Simulation summary

r²SCAN+rVV10 gives barium zinc chloride (Ba2ZnCl6) in P-3 an average volume per atom of 25 A^3/atom.
r²SCAN+rVV10 predicts that calcium yttrium silver selenide (Ca2YAgSe4) in Cmmm has an average volume per atom of 25 A^3/atom.
r²SCAN+rVV10 gives hexagonal Ag2O in P-3m1 an average volume per atom of 14 A^3/atom. As measured, Ag2O (Pn-3m) has a volume of 17.50 Å³/atom (diffraction).
r²SCAN+rVV10 gives NaIO2F2 in Cmcm an average volume per atom of 15 A^3/atom. As measured, it has a volume of 15.43 Å³/atom (293 K, diffraction).
DFT (LDA) predicts that antifluorite Be2C has an average volume per atom of 6 A^3/atom. Measurements on it find a volume of 6.77 Å³/atom (diffraction).
r²SCAN+rVV10 gives CdLaAsI2 in R3m an average volume per atom of 35 A^3/atom.
DFT (r2SCAN) predicts that thortveitite-type In2Ge2O7 in C2/m has an average volume per atom of 13 A^3/atom. Experimentally, it has a volume of 12.73 Å³/atom (300 K, diffraction).
PBE0 gives CaAl2Si2O8 in P-3c1 an average volume per atom of 13 A^3/atom. As measured, CaAl2Si2O8 (P-1) has a volume of 12.86 Å³/atom (diffraction).